Computed values

Crystal  Space group  System  Method  Remark  Result  lab value
ferroelectric lithium niobate  -  -  B3LYP  -  ε<sub>s</sub> 36.7  static permittivity 28 (single crystal, along polar axis)
La4Ni3O10  Cmce  -  PBE+U  -  ΔE<sub>f</sub> -2.60 eV per atom  -
cesium arsenide  P6<sub>3</sub>cm  on the r2SCAN+rVV10 structure  r2SCAN0  -  calculated energy band gap 1.42 eV  -
CoGa<sub>3</sub>  P4<sub>2</sub>/mnm  -  HSE06+D3  -  ΔE<sub>f</sub> -0.18 eV per atom  formation enthalpy -118 kJ/mol (give or take 0.023, by high-temperature direct synthesis calorimetry)
monoclinic Sr<sub>2</sub>CaWO<sub>6</sub>  -  -  B3LYP  -  a-axis lattice constant 5.799 angstrom; b-axis lattice constant 5.932 angstrom; unit-cell edge length c 10.100 angstrom; crystallographic angle β 125.17 deg  a = 5.77, b = 5.854 Å (powder X-ray diffraction, on the paper's own axes)
calcite-type manganese carbonate  -  -  DFT-PBEsol  -  spin magnetic moment of Mn 4.12 μB  ordered moment 5 μB (calcite, for Mn)
pyrophanite (manganese titanate)  -  -  BEEF-vdW  -  a-axis lattice constant 5.171 angstrom; unit-cell edge length c 14.454 angstrom  a = 5.14, c = 14.36 Å (E2_2 (ilmenite type))
tetragonal BiOCl  P4/nmm  -  MS2  without LO-TO splitting  top zone-centre optical mode 483 cm⁻¹  -